Simulation summary

## CmWO<sub>3</sub>N [P1, triclinic]
r2SCAN+rVV10 results
V/N: 13.2 Å³ per atom

## Na<sub>7</sub>K<sub>5</sub>O<sub>6</sub> [P1, triclinic], spin polarisation off
DFT (r2SCAN) results
V/N: 17.6 Å³ per atom

## CrRuO₄ [#14]
r2SCAN+U results
V/N: 10.2 Å³ per atom

## L21 GaPd<sub>2</sub>Sc
DFT-PBE results
V/N: 16.3 Å³ per atom
observed: volume 15.97 Å³/atom (diffraction)

## lanthanum oxytelluride [P-3m1, trigonal], spin polarisation off
DFT (r2SCAN) results
V/N: 22.7 Å³ per atom
observed: La2O2Te (I4/mmm): volume 22.26 Å³/atom (diffraction)

## Cd<sub>5</sub>I<sub>8</sub>Br<sub>2</sub> [C2, monoclinic]
DFT-PBE results
V/N: 81.6 Å³ per atom

## LaTa7N2 [P4/mmm]
DFT (r2SCAN) results
V/N: 17.8 Å³ per atom

## LaSI [R-3m]
r2SCAN+rVV10 results
V/N: 35.2 Å³ per atom

## VCr4GeB2 [I4/mcm]
DFT (r2SCAN) results
V/N: 10.7 Å³ per atom

## BiSrO<sub>2</sub>Br [P2<sub>1</sub>/m, monoclinic]
vdW-DF3-opt2 results
V/N: 22.9 Å³ per atom
observed: BiSrO2Br (Cmcm): volume 20.88 Å³/atom (diffraction)

## In<sub>3</sub>Ho<sub>5</sub> [I4/m, tetragonal]
DFT (r2SCAN) results
V/N: 28.3 Å³ per atom

## La2ZnSiO6 [R-3]
PBE0 results
V/N: 11.2 Å³ per atom

## Bi<sub>2</sub>Ni<sub>2</sub>TiMg [P-4m2, tetragonal]
DFT (r2SCAN) results
V/N: 19.0 Å³ per atom

## Rb2Fe4O9 [R-3m]
DFT (r2SCAN) results
V/N: 16.2 Å³ per atom

## L12 lanthanum tristannide [Pm-3m, cubic]
DFT-PBE results
V/N: 28.0 Å³ per atom
observed: volume 27.17 Å³/atom (diffraction)

## Pd<sub>2</sub>LiF<sub>5</sub> [Cc, monoclinic]
DFT (r2SCAN) results
V/N: 12.6 Å³ per atom

## AlKSiS<sub>4</sub> [P4/nbm, tetragonal]
DFT (r2SCAN) results
V/N: 26.0 Å³ per atom

## NaCs<sub>2</sub>SbCl<sub>6</sub> double perovskite
r2SCAN+rVV10 results
V/N: 30.4 Å³ per atom

## ThFe2Si2 [I4/mmm], no spin
DFT (r2SCAN) results
V/N: 15.6 Å³ per atom

## PtAg3 [R-3m]
DFT (r2SCAN) results
V/N: 16.5 Å³ per atom

## CoFe<sub>5</sub>P<sub>2</sub> [P1, triclinic]
DFT (r2SCAN) results
V/N: 11.3 Å³ per atom

## ZrNCl<sub>3</sub> [Immm, orthorhombic]
DFT-PBE results
V/N: 33.0 Å³ per atom

## Ga<sub>3</sub>In [Pmc2<sub>1</sub>, orthorhombic]
DFT (r2SCAN) results
V/N: 21.5 Å³ per atom

## famatinite Ga<sub>3</sub>InAs<sub>4</sub>
DFT (r2SCAN) results
V/N: 24.1 Å³ per atom